compound  space group  case  theory  remark  result  experiment
Ga3AlN2P2  R3m  (11-20) surface, 3.5 Å film  GGA-PBEsol  -  computed band-gap energy 2.39 eV  -
Tl5F3Br2  No. 12  -  HSE  -  computed widest band gap in the vicinity of the Fermi level 2.898 eV; computed E_gap (HOMO-LUMO) 2.898 eV  -
CaAu4Ag2  No. 139  (101) face, 12.8-Å-thick slab  r2SCAN+SOC  -  electron work function 4.63 eV  -
HgTl  Pm-3m  -  r²SCAN  -  unit-cell parameter a 3.830 Å; ρ 11.97 g cm⁻³; mean NN distance 3.317 Å; smallest interatomic separation 3.317 Å  a = 3.715 Å (diffraction)
ThPbI6  No. 163  S substituting for I, 1/24 substitution  GGA-PBEsol  -  energy of substitution 1.76 eV  -
Cs2Rh2Se3S  Cm  -  MACE-MPA-0 (machine-learned potential)  -  VRH shear modulus G 24.76 GPa; polycrystalline Young's modulus (Hill) 63.82 GPa; largest normal-mode wavenumber at the simulation cell's Brillouin-zone center 262.8 cm-1; excess enthalpy over a mechanical mixture of R-3m CsRhSe2 and R-3m CsRhS2 7.332 meV/atom; polycrystalline Poisson's ratio ν (Hill average) 0.289; longitudinal sound speed in the polycrystalline material 3.709 km s⁻¹  -
KRhSe2  No. 160  (11-20) face, 7.7-Å-thick slab  GGA-PBEsol  -  specific surface energy 0.70 J/m²  -
Sc5Bi4Se  -  (001) film, about 15 Å thick (on the ordered crystal's own axes), with Sb for the outermost Bi  LDA  -  electron work function 3.95 eV  -
Ti2Pt9In  No. 123  neutral Pt-site vacancy (site 3 of 4), relative to the pure elements, supercell of 24 atoms  HSE  doubtful: it includes the strain energy of another functional's geometry  energy of formation 2.45 eV  -
AgNO3  R-3c  neutral O vacancy, 30-atom cell, from the pure elements  HSE  -  energy of formation 1.22 eV  -
La2Sc4Ge3O2  No. 139  (101) face, 12.6-Å-thick slab  HSE12s  -  computed band-gap energy 0.00 eV  -
InNiO3  No. 161  -  r2SCAN+rVV10  doubtful: it includes the strain energy of another functional's geometry  heat of formation -1.46 eV per atom  -
RbK3Cu2As2  No. 6  Ag substituting for Cu, 1/8 substitution  GGA-PBEsol  -  energy of substitution -0.20 eV  -
AgNi5Se8  No. 119  -  LDA  -  density of states N(E) averaged over approximately EF ± 0.4 eV 0.657 states/eV per atom  -
KLiHgF6  No. 149  (11-20) face, 8.1-Å-thick slab  r²SCAN  doubtful: the cells may differ in a second way, such as a distortion that only some of them made, so their differences needn't come from the stated change  CBM depth below vacuum 7.82 eV  -
Zr4AuSnC2  No. 187  neutral C interstitial, cell size N_atoms = 32  AM05  -  density of states N(E) averaged over approximately EF ± 0.4 eV 0.455 states/eV per atom  -